Q: What does HSE give for a sheet of Sb4S3Se3?
A: The ionization energy is 5.93 eV.

Task: estimate the GGA-PBE result for tetragonal lithium tantalum niobium oxide Li2TaNbO6 [P4/m] (under 20 GPa pressure).
Answer: mean electron effective mass 0.46 m_e

Q: What does HSE06@PBE give for orthorhombic gallium aluminum phosphide GaAl2P3 [Cmc21] (Cmc21 chemical order, 56% hetero-pairs)?
A: The calculated smallest direct gap is 2.483 eV.

Task: estimate the GGA-PBEsol result for monoclinic SnSiO4 [P2] (uniaxial [010] strain of +1.5%, laterally clamped).
Answer: mean electron effective mass 0.49 m_e

Task: estimate the GW (G₀W₀@PBE) result for tetragonal strontium aluminum titanium oxide SrAl2TiO6 [I-42m].
Answer: calculated band gap 2.90 eV

Task: estimate the MACE-MPA-0 (machine-learned potential) result for orthorhombic lanthanum gadolinium copper oxide LaGdCuO4 [Cmcm].
Answer: formation energy -2.78 eV/atom

Q: What does RPBE give for LaScAl2O6 [Fm-3m]?
A: The mean electron effective mass is 0.82 m_e.

Task: estimate the GGA-PBEsol result for cubic tungsten sulfide WS3 [Pm-3m].
Answer: density of states at the Fermi level 0.632 states/eV per atom

Q: What does r²SCAN give for wurtzite CdTe [P63mc] (at 1.5 GPa)?
A: The volume is 34.1 Å³/atom.
As measured, CdTe (F-43m) at ambient pressure has a volume of 34.01 Å³/atom (diffraction).

Q: What does GGA-PBE give for GaS [I4/mcm]?
A: The calculated smallest direct gap is 0.306 eV.
In experiments on GaS (P63/mmc), the smallest direct gap is 2.83 eV (single crystal, 298 K, E0 reflection peak at zone centre, possibly excitonic, same for both polarizations).

Q: What does GGA-PBEsol give for cubic potassium tantalum chloride K2TaCl6 [Fm-3m]?
A: The density of states within about 0.2 eV of the Fermi level is 0.692 states/eV per atom.

Task: estimate the PBEsol0 result for rhombohedral BaTiO3.
Answer: calculated band gap 4.45 eV
Experimentally, BaTiO3 (perovskite, P4mm) has a band gap of 3.3 eV (approximate).

Q: What does r²SCAN give for orthorhombic strontium nickel molybdenum oxide Sr4NiMoO8 [Cmmm]?
A: The largest spin moment on one atom is 1.670 μB.

Q: What does MACE-MPA-0 (machine-learned potential) give for ZrTiN2 [P4/mmm] (+1.2% biaxial strain in the (001) plane)?
A: The energy relative to the unstrained cell is 5.153 meV/atom and the mean in-plane stress, positive in tension is 6.033 GPa.

Task: estimate the DFT-LDA result for Ti2NiCu [P21/m] (+1.5% uniaxial strain along [001], other dimensions held).
Answer: calculated band gap 0.00 eV

Q: What does SevenNet-l3i5 (machine-learned potential) give for tetragonal chromium nitride CrN [I4/mmm] (+1% uniaxial strain parallel to [001])?
A: The volume is 9.0 Å³/atom.
Measurements on unstrained CrN (Fm-3m) find a volume of 8.92 Å³/atom (diffraction).